Computed values

formula & symmetry & case & theory & result & lab value \\
\hline
B4NAs2Bi & I-4 & - & r2SCAN & theoretical band gap 0.7 eV & - \\
Cu$_7$Ge & Fm$\bar{3}$m & [110]–[001] shear strain: +1.5% & PBEsol & density of states within about 0.2 eV of the Fermi level 0.277 states/eV per atom; energy relative to the unstrained cell 0.757 meV/atom; shear stress 1.357 GPa & - \\
wurtzite aluminum phosphide & P6$_3$mc & under biaxial strain of +2% in the (0001) plane, other dimensions fixed & LDA & theoretical smallest direct gap 2.034 eV & unstrained AlP (F-43m): smallest direct gap 3.6 eV (298 K, at zone centre) \\
Zr$_2$NbTe$_2$ & I4/mmm & - & r²SCAN+D3(BJ) & bulk modulus 57 GPa & - \\
Na2Pd3 & Immm & - & HISS & theoretical band gap 0.0 eV & - \\
NaMgLa2 & Pmm2 & - & MS0 & formation energy 0.1 eV/atom & - \\
SnGeS$_3$ & R$\bar{3}$ & - & GW (G₀W₀@r²SCAN) & theoretical band gap 0.8 eV & SnGeS3 (P21/c): band gap 2.23 eV \\
AuGaTe$_2$ & P1 & - & PBEsol & volume 28 Å³/atom & - \\